{"formula": "EuAl₂Si₂(11-20)", "sg": "P-3m1, trigonal", "case": "film thickness 6.3 Å", "xc": "PET-OMat-S (machine-learned potential)", "E_surf [J/m^2]": 0.89}
{"formula": "TiSi(010)", "sg": "Cmmm, orthorhombic", "case": "film thickness 4.2 Å", "xc": "GGA-PBE", "average nearest-neighbour interatomic distance [Å]": 2.630, "film thickness (nucleus to nucleus) [Å]": 2.097, "shortest interatomic distance d_min [Å]": 2.618}
{"formula": "Sb4S3Te3", "sg": "C2/m", "case": "sheet, 2 layers", "xc": "HSE06@PBE", "CBM depth below vacuum [eV]": 4.44}
{"formula": "SnSi₂Ge₃", "sg": "I-4m2, tetragonal", "case": "neutral Ge monovacancy (V_Ge) (next to 4 Si), pure-element reservoirs, 54-atom supercell", "xc": "vdW-DF-C09", "remark": "doubtful: it includes the strain energy of another functional's geometry", "E_form [eV]": 2.25}
{"formula": "AgCd2CCl", "sg": "Pm", "case": "Ni substituting for Ag, 1 in 6", "xc": "LDA", "calculated HOMO-LUMO energy gap ΔE_HL [eV]": 0.000}
{"formula": "cubic perovskite RbZnF₃", "case": "Cd substituting for Zn (Cd_Zn), on 1 of 8 sublattice sites", "xc": "GGA-PBEsol", "lattice constant a [Å]": 4.151, "average bond length at the dopant site (6 nearest neighbors) [Å]": 2.191, "relative change in volume per atom [%]": 3.015}
{"formula": "ScTiH₄", "sg": "R-3m, rhombohedral", "xc": "GGA-PBE", "DOS within ~0.4 eV of E_F [states/eV per atom]": 0.324}
{"formula": "Al₃AsSb₂", "sg": "Cm, monoclinic", "case": "neutral Sb monovacancy (V_Sb), biaxial ε_∥ = -1% on (001), 30 atoms/cell", "xc": "GGA-PBE", "mean outward NN displacement Δr around the defect [Å]": -0.319, "largest atomic shift in the host crystal [Å]": 0.706}
{"formula": "GaAl₃O₆(11-20)", "sg": "R-3, rhombohedral", "case": "film thickness 9.7 Å", "xc": "GGA-PBEsol", "E_surf [J/m^2]": 1.71}
{"formula": "rock-salt PbSe(001)", "case": "film thickness 15.5 Å", "xc": "GGA-PBEsol", "E_surf [J/m^2]": 0.26}
{"formula": "AgSnSe₂", "sg": "R-3m, rhombohedral", "case": "Sb substituting for Sn (Sb_Sn), on 1 of 7 sublattice sites", "xc": "GGA-PBE", "substitutional energy [eV]": 0.40}
{"formula": "Cd₂Zn₂Se₃Te", "sg": "Pmm2, orthorhombic", "case": "Sb substituting for Se (Sb_Se) (site 2 of 2), on 1 of 12 sublattice sites", "xc": "MACE-MPA-0 (machine-learned potential)", "substitutional energy [eV]": 1.71}
{"formula": "Ge₅Si₇", "sg": "P1, triclinic", "case": "neutral Ge monovacancy (V_Ge) (site 4 of 5), 24-atom supercell, Ge-rich conditions", "xc": "AM05", "remark": "doubtful: it includes the strain energy of another functional's geometry", "E_form [eV]": 2.56}
{"formula": "CuPt-ordered Ga₂AsSb(11-20)", "case": "film thickness 6.4 Å", "xc": "GGA-PBE", "CBM depth below vacuum [eV]": 4.61}
{"formula": "AuIn₂Sn₂", "sg": "C2/m, monoclinic", "xc": "GGA-PBE", "DOS within ~0.2 eV of E_F [states/eV per atom]": 0.439}
{"formula": "K6Si2O7", "sg": "P21/c", "case": "neutral K vacancy (site 2 of 3), 30-atom cell", "xc": "r²SCAN", "calculated largest energy gap near the Fermi level [eV]": 4.272, "calculated HOMO-LUMO energy gap ΔE_HL [eV]": 0.000}
{"formula": "β-Sn3N4", "sg": "P63/m", "case": "(0001) surface, 8.6 Å film", "measured": "bulk Sn3N4 (Fd-3m): band gap = 1.6 eV (powder, soft X-ray absorption and emission spectroscopy)", "xc": "GGA-PBEsol", "remark": "doubtful: the gap is so narrow that the bands may be crossed or inverted", "calculated lowest direct band-gap energy E_dir [eV]": 0.050}
{"formula": "GeSi4C", "sg": "Cm", "case": "(010) surface, 7.2 Å film", "xc": "GGA-PBE", "CBM depth below vacuum [eV]": 4.80}
{"formula": "Hf₃CoNiSi₃", "sg": "Cmc2₁, orthorhombic", "xc": "optB88-vdW", "remark": "doubtful: it includes the strain energy of another functional's geometry", "heat of formation [eV/atom]": -0.79}
{"formula": "cubic GaP(110)", "case": "film thickness 9.6 Å", "measured": "electron affinity = 3.45 eV (single crystal, (110) face, cleaved surface, approximate preliminary value, photoemission)", "xc": "r²SCAN", "CBM depth below vacuum [eV]": 4.31}
{"formula": "tetragonal BaNi2As2", "sg": "I4/mmm", "case": "(100) surface, 12.2 Å film", "xc": "GGA-PBEsol", "average nearest-neighbour interatomic distance [Å]": 2.507, "film thickness (nucleus to nucleus) [Å]": 10.54, "shortest interatomic distance d_min [Å]": 2.257}
{"formula": "Ga₃As₂Sb(100)", "sg": "Imm2, orthorhombic", "case": "film thickness 6.2 Å", "xc": "PET-OMat-S (machine-learned potential)", "E_surf [J/m^2]": 0.51}
{"formula": "Au₃Bi(100)", "sg": "Pmmn, orthorhombic", "case": "film thickness 9.3 Å", "xc": "GGA-PBE", "calculated band gap [eV]": 0.00}
{"formula": "WMoTe4", "sg": "P-6m2", "xc": "PBEsol0", "calculated largest energy gap near the Fermi level [eV]": 1.864, "calculated HOMO-LUMO energy gap ΔE_HL [eV]": 1.864}
{"formula": "Si₃Sn₂Ge", "sg": "Cm, monoclinic", "xc": "GW (G0W0@PBE)", "calculated band gap [eV]": 0.58}
{"formula": "LaSbO4", "sg": "Cmc21", "xc": "GGA-PBE", "remark": "doubtful", "direction-averaged hole mass m_h (harmonic mean) [m0]": 1.997}
{"formula": "Ga₃NP₂", "sg": "P3m1, trigonal", "xc": "HSE06+D3(BJ)", "calculated HOMO-LUMO energy gap ΔE_HL [eV]": 0.137}
{"formula": "w-BN(10-10)", "case": "film thickness 6.6 Å", "xc": "GGA-PBE", "E_surf [J/m^2]": -0.67}
{"formula": "YAl₅N₆", "sg": "P2/m, monoclinic", "xc": "r²SCAN", "average distance from Al to its 6 nearest neighbors [Å]": 2.082}
{"formula": "Zr₃TiSe₈", "sg": "Pmm2, orthorhombic", "case": "nanosheet, N = 2 layers", "xc": "r²SCAN+D3(BJ)", "cleavage energy [J/m^2]": 0.35}
{"formula": "zinc-blende SnC", "sg": "F-43m", "case": "(110) surface, 10.7 Å film, hydrogen-capped", "xc": "HSE06@PBE", "CBM depth below vacuum [eV]": 2.43}
{"formula": "chalcopyrite ZnSnSb₂", "xc": "GGA-PBE", "remark": "doubtful: it includes the strain energy of another functional's geometry", "heat of formation [eV/atom]": -0.04}